Calculated properties

- ordered Ga<sub>0.6</sub>Al<sub>0.4</sub>As<sub>0.2</sub>Sb<sub>0.8</sub> (space group R3m), -0.8% uniaxial strain along [0001]: DFT-HSE06 strain energy per atom 0.598 meV per atom, longitudinal stress in uniaxial tension (+) or compression (−) -0.859 GPa
- MgAu<sub>2</sub>Al (space group P4/mmm): PET-OMat-S (machine-learned potential) single-crystal elastic constant C44 38.67 GPa, polycrystalline Poisson's ratio ν (Hill average) 0.382, longitudinal acoustic velocity (polycrystalline average) 3.410 km s⁻¹, polycrystalline shear wave velocity 1.492 km s⁻¹, Debye temperature derived from elastic moduli 194.0 K
- InS (space group R-3m): PET-OMAD-S+D3(BJ) (machine-learned potential) lowest optical-branch frequency at the BZ center (negative for an imaginary mode) 46.45 1/cm
- wurtzite ZnTe (space group P63mc): GLLB-SC calculated direct gap E<sub>g</sub>,dir 1.894 eV; vs measured: ZnTe (P63mc): band gap = 2.3 eV (nanostructure, micro-photoluminescence of single nanowires at room temperature)
- Sc5FePo6 (space group P-31m): DFT-r2SCAN (remark: not the ground state) magnetic moment 0.3 μB/atom
- BaMgO<sub>2</sub> (space group P4/nmm): AFQMC cohesive energy E<sub>c</sub> 5.085 eV per atom
- PtNiCu<sub>2</sub>Al<sub>4</sub> (space group Pmmm): DFT-r2SCAN density of states within about 0.2 eV of the Fermi energy 0.222 states/eV per atom
- WNi<sub>6</sub>Zn (space group P4/mmm), +2% biaxial strain in the (001) plane: DFT (LDA) density of states within about 0.2 eV of the Fermi energy 0.319 states/eV per atom, strain energy per atom 8.126 meV per atom, average in-plane stress (tensile positive) 5.717 GPa
- LiInP (space group P-3m1): PBEsol+D3(BJ) directionally averaged hole effective mass (harmonic mean) 0.192 m0
- ordered Mg<sub>0.5</sub>Zn<sub>0.5</sub>O (space group P-4m2), at 5 GPa: PBEsol on HSE06 bands with spin–orbit coupling μ<sub>n</sub> (directional avg., T = 300 K) 196.4 cm² V⁻¹ s⁻¹, μ<sub>n</sub> (⊥ c, T = 300 K) 198.1 cm² V⁻¹ s⁻¹, μ<sub>e</sub>,∥c (300 K) 193.1 cm² V⁻¹ s⁻¹
- AuAg<sub>3</sub> (space group I4/mmm), -3% biaxial strain in the (001) plane: DFT-r2SCAN lowest optical-branch frequency at the BZ center (negative for an imaginary mode) 85.91 1/cm
- MgLuPt<sub>2</sub>Al<sub>2</sub> (space group P-3m1), on the lattice of MgLaPt2Al2: DFT-r2SCAN average nearest-neighbor distance ⟨d<sub>NN</sub>⟩ 2.713 Å, ⟨d⟩ from the Lu site to its 14 NNs 3.330 Å
- LiRhNiIn (space group F-43m): MACE-MPA-0 (machine-learned potential) atomic volume 15 Å³ per atom
- MnFeInGa (space group Pmmm), -3% biaxial strain in the (010) plane: DFT-HSE06 lowest optical-branch frequency at the BZ center (negative for an imaginary mode) 93.85 1/cm
- Ga2S2Te (space group Cc), +3% uniaxial strain along [100]: DFT-HSE06 (remark: without LO-TO splitting) highest Γ-point phonon frequency 390 1/cm
- RbVCl<sub>6</sub> (space group F-43m): EV93 (remark: doubtful) electron band mass 2.89 m0
- YScIn<sub>2</sub>N<sub>4</sub> (space group P4/mmm), +2.4% biaxial strain in the (001) plane: PET-OMAD-S (machine-learned potential) (remark: without LO-TO splitting) highest Γ-point phonon frequency 523 1/cm
- KBiNb<sub>2</sub>O<sub>6</sub> (space group P4mm): DFT-r2SCAN density of states within about 0.2 eV of the Fermi energy 0.363 states/eV per atom
- zinc carbodiimide (space group R-3m): DFT (LDA) atomic volume 10 Å³ per atom; vs measured: ZnCN2 (I-42d): volume = 13.16 Å³/atom (293 K, diffraction)
- In4PSb3 (space group R3m), -1.5% biaxial strain in the (0001) plane: OFR2 density of states within about 0.2 eV of the Fermi energy 0.043 states/eV per atom
- CuGa<sub>3</sub>As<sub>2</sub>Te<sub>2</sub> (space group P-4m2): evGW0@r2SCAN calculated direct gap E<sub>g</sub>,dir 0.740 eV
- YInO3 (space group Pnma), -1.6% biaxial strain in the (010) plane: DFT-r2SCAN static relative permittivity 22; vs measured: unstrained YInO3 (hexagonal, P63cm): static permittivity = 10 (298 K, impedance analysis)
- Zr<sub>6</sub>PtIn (space group Pm-3): DFT-r2SCAN λ<sub>e</sub>-ph 0.857, electronic mean free path at T = 300 K 1.825 nm
- In<sub>2</sub>N (space group R-3m): r2SCAN-L density of states within about 0.2 eV of the Fermi energy 0.268 states/eV per atom
- Ba2CaGeTe4 (space group P2/m), on the lattice of Ba2CaSnTe4: ωB97X calculated direct gap E<sub>g</sub>,dir 6.535 eV
- SrAl2P2 (space group P63/mmc): GW (G0W0 from r2SCAN) calculated direct gap E<sub>g</sub>,dir 2.269 eV
- ordered ZnSn<sub>0.5</sub>Si<sub>0.5</sub>Sb<sub>1.5</sub>P<sub>0.5</sub> (space group P1): DFT-HSE06 calculated band gap 0.9 eV
- SrPd<sub>7</sub> (space group Fm-3m): DFT-r2SCAN resistivity ρ at 300 K 22 μΩ-cm
- InAu<sub>5</sub>Al (space group P4/mmm): r2SCAN+SOC atomic volume 18 Å³ per atom
- BaHfN<sub>2</sub> (space group I-42d): SOGGA electron band mass 0.34 m0
- TiAuZn4 (space group P6/mmm), on the lattice of ZrAuZn4: DFT-r2SCAN average nearest-neighbor distance ⟨d<sub>NN</sub>⟩ 2.614 Å, ⟨d⟩ from the Ti site to its 14 NNs 2.883 Å
- Sr<sub>2</sub>SnSe<sub>3</sub> (space group P-3m1): vdW-DF-cx atomic volume 30 Å³ per atom